Calculated properties

vdW-DF2 run on KLuO8W2 [C2/c, #15] finished: P-wave velocity = 4.11 km/s, shear wave velocity = 1.88 km/s, Debye temperature T_D = 253 K [measured: Debye temperature = 303 K (calorimetric, T^3 term of the low-temperature heat capacity)]
vdW-DF3-opt2 run on body-centered tetragonal In finished: P-wave velocity = 2.60 km/s, shear wave velocity = 1.01 km/s, Debye temperature T_D = 109 K [measured: longitudinal speed of sound = 2.6 km/s (solid, probably near melting point), transverse speed of sound = 0.74 km/s (293 K), Debye temperature = 112 K]
vdW-DF2 run on 3C-GaP finished: P-wave velocity = 5.73 km/s, shear wave velocity = 3.51 km/s, Debye temperature T_D = 407 K [measured: longitudinal speed of sound = 6.33 km/s, transverse speed of sound = 3.75 km/s, Debye temperature = 468 K (zincblende)]
vdW-DF2 run on rocksalt FRb finished: P-wave velocity = 3.64 km/s, shear wave velocity = 2.02 km/s, Debye temperature T_D = 229 K [measured: longitudinal speed of sound = 3.42 km/s (rock salt, polycrystal), transverse speed of sound = 1.828 km/s (rock salt, 295 K, Hill average of single-crystal constants, ultrasonic pulse), Debye temperature = 228 K]
PBE+D3 run on CaFe4Sb12 skutterudite finished: P-wave velocity = 4.61 km/s, shear wave velocity = 2.61 km/s, Debye temperature T_D = 305 K
vdW-DF2 run on zinc-blende GaSb [F-43m] finished: P-wave velocity = 3.62 km/s, shear wave velocity = 2.18 km/s, Debye temperature T_D = 222 K [measured: longitudinal speed of sound = 4.3 km/s, transverse speed of sound = 2.52 km/s, Debye temperature = 269 K]
BLYP run on fluorite-type LuH2 [Fm-3m] finished: P-wave velocity = 4.26 km/s, shear wave velocity = 2.54 km/s, Debye temperature T_D = 375 K [measured: Debye temperature = 361 K]
revPBE run on trirutile NiO6Ta2 finished: P-wave velocity = 5.85 km/s, shear wave velocity = 3.17 km/s, Debye temperature T_D = 453 K
rVV10 run on heazlewoodite (Ni3S2) finished: P-wave velocity = 5.76 km/s, shear wave velocity = 3.00 km/s, Debye temperature T_D = 416 K
SCAN run on IrNb3 [Pm-3n, #223] finished: P-wave velocity = 5.80 km/s, shear wave velocity = 3.10 km/s, Debye temperature T_D = 398 K [measured: Debye temperature = 377 K (calorimetric, specific heat)]
r²SCAN run on CaF2-type CoSi2 finished: P-wave velocity = 7.75 km/s, shear wave velocity = 3.96 km/s, Debye temperature T_D = 565 K [measured: Debye temperature = 520 K (calorimetric, low-temperature specific heat)]
vdW-DF3-opt2 run on half-Heusler BiLuPt finished: P-wave velocity = 3.41 km/s, shear wave velocity = 1.77 km/s, Debye temperature T_D = 204 K [measured: Debye temperature = 190 K (cubic half-Heusler, calorimetric, specific heat)]